{"compound": "B1 silicon carbide", "method": "DFT (PBEsol)", "volume [Å³ per atom]": 8.2, "lab value": "SiC (24-layer polytype, R3m): volume 10.37 Å³/atom (diffraction)"}
{"compound": "YCo₂Ge₂", "space_group": "#69", "method": "DFT (r2SCAN)", "volume [Å³ per atom]": 15.5}
{"compound": "Nb₃VRu₂", "space_group": "#6", "method": "DFT (PBEsol)", "volume [Å³ per atom]": 15.4}
{"compound": "cubic tantalum carbide", "system": "under biaxial strain of +0.8% in the (110) plane", "method": "HSE03+SOC", "volume [Å³ per atom]": 11.1, "lab value": "unstrained TaC (Fm-3m): volume 11.04 Å³/atom (diffraction)"}
{"compound": "Mg₃ZnO₄", "space_group": "#215", "system": "at p = 4 GPa", "method": "DFT (PBEsol)", "volume [Å³ per atom]": 11.5}
{"compound": "Sr₄BaS₅", "space_group": "#139", "method": "WC", "volume [Å³ per atom]": 28.0}
{"compound": "HgB₂C₈N₈", "space_group": "#164", "system": "under biaxial strain of +1.5% in the (0001) plane", "method": "PET-MAD-S 1.6+D3(BJ) (machine-learned potential)", "volume [Å³ per atom]": 17.1}
{"compound": "Pb₄Cd₂S₃Se₃", "space_group": "#12", "method": "DFT (PBEsol)", "volume [Å³ per atom]": 25.0}
{"compound": "LiNbO3-type magnesium titanate", "space_group": "#161", "system": "under uniaxial strain of -0.5% in the [0001] direction", "method": "DFT (PBEsol)", "volume [Å³ per atom]": 10.1, "lab value": "unstrained MgTiO3 (R-3): volume 10.25 Å³/atom (diffraction)"}
{"compound": "MgPbSSe", "space_group": "#123", "method": "hybrid DFT (HSE06)", "volume [Å³ per atom]": 24.3}
{"compound": "scheelite-type lutetium orthovanadate", "space_group": "#88", "method": "BEEF-vdW", "volume [Å³ per atom]": 11.8, "lab value": "LuVO4 (I41/amd): volume 12.80 Å³/atom (298 K, diffraction)"}
{"compound": "Sr₂Ru₄Ge₂AsP", "space_group": "#38", "method": "DFT (PBEsol)", "volume [Å³ per atom]": 18.2}
{"compound": "ilmenite-type CuVO₃", "space_group": "#148", "method": "DFT-LDA", "volume [Å³ per atom]": 9.5}
{"compound": "HgGaAsS", "space_group": "#160", "method": "PET-MAD-S 1.6 (machine-learned potential)", "volume [Å³ per atom]": 24.3}
{"compound": "YWF₆", "space_group": "#225", "method": "DFT (r2SCAN)", "volume [Å³ per atom]": 18.7}
{"compound": "Pt₂AuCu", "space_group": "#99", "method": "PET-OMAD-S (machine-learned potential)", "volume [Å³ per atom]": 14.6}
{"compound": "RuCoNiAl3", "space_group": "P4mm", "method": "MACE-MPA-0 (machine-learned potential)", "volume [Å³ per atom]": 12.5}
{"compound": "Ti₂Se₃", "space_group": "#167", "method": "OFR2", "volume [Å³ per atom]": 20.1}
{"compound": "SrCdO₂", "space_group": "#123", "method": "DFT (PBEsol)", "volume [Å³ per atom]": 14.8}
{"compound": "Hg₂ZnSe₃", "space_group": "#156", "system": "at p = 4 GPa", "method": "hybrid DFT (HSE06)", "volume [Å³ per atom]": 25.6}
{"compound": "Ga₅Al₃P₈", "space_group": "#160", "method": "DFT (r2SCAN)", "volume [Å³ per atom]": 20.4}
{"compound": "RuRh₂Zn", "space_group": "#123", "method": "MACE-MPA-0 (machine-learned potential)", "volume [Å³ per atom]": 13.9}
{"compound": "manganese telluride", "space_group": "#36", "system": "under biaxial strain of +2.4% in the (100) plane", "method": "SevenNet-0+D3(BJ) (machine-learned potential)", "volume [Å³ per atom]": 31.4, "lab value": "unstrained MnTe (P63/mmc): volume 25.08 Å³/atom (diffraction)"}
{"compound": "Ca₂CdTeO₆", "space_group": "#225", "method": "DFT (PBEsol)", "volume [Å³ per atom]": 13.5}
{"compound": "tin dioxide", "space_group": "#154", "method": "DFT (PBEsol)", "volume [Å³ per atom]": 16.5, "lab value": "SnO2 (P42/mnm): volume 11.91 Å³/atom (diffraction)"}
{"compound": "TaZnAl₂", "space_group": "#123", "method": "MS1", "volume [Å³ per atom]": 15.3}
{"compound": "HfSnS2Te2", "space_group": "P3m1", "method": "optPBE-vdW", "volume [Å³ per atom]": 28.7}
{"compound": "V₂Cu", "space_group": "#11", "method": "hybrid DFT (HSE06)", "volume [Å³ per atom]": 12.6}
{"compound": "tetragonal silicon disulfide", "space_group": "#122", "method": "PET-OMat-S (machine-learned potential)", "volume [Å³ per atom]": 23.3, "lab value": "volume 21.34 Å³/atom (diffraction)"}
{"compound": "HgBe₃S₂Se₂", "space_group": "#25", "system": "under biaxial strain of +1.6% in the (001) plane", "method": "LAK", "volume [Å³ per atom]": 19.2}
{"compound": "Sr2YFeO6", "space_group": "Fm-3m", "method": "vdW-DF2", "remark": "not the ground state", "volume [Å³ per atom]": 13.9}
{"compound": "Sr₂TiRuO₆", "space_group": "#225", "method": "DFT (r2SCAN)", "volume [Å³ per atom]": 12.0}